1. Cs4GaVP4 [I222, #23]: GGA-PBE (remark: doubtful: the gap is so narrow that the bands may be crossed or inverted) calculated band-gap energy 0.1 eV
2. PbFCl-type yttrium oxychloride, under biaxial strain of +1.5% in the (110) plane: GGA-PBEsol calculated band-gap energy 4.9 eV
3. Cd2ZnS2Se [Imm2, #44]: HSE06@PBE calculated band-gap energy 2.1 eV
4. ZrSi3O8 [Cmmm, #65]: B3LYP calculated band-gap energy 5.1 eV
5. MnCoPt3Ni3 [P-4m2], -0.75% biaxial strain in the (001) plane: LDA calculated band-gap energy 0.0 eV
6. cubic CsCdCl3 [Pm-3m]: HSE06@PBE calculated band-gap energy 3.1 eV; vs measured: CsCdCl3 (P63/mmc): optical gap 4.75 eV (optical absorption)
7. Ta3Nb5N8 [Imm2], +2.4% uniaxial strain along [001]: GGA-PBE calculated band-gap energy 0.0 eV
8. Pb2TiSnO6 [P4mm, #99]: rVV10 calculated band-gap energy 1.1 eV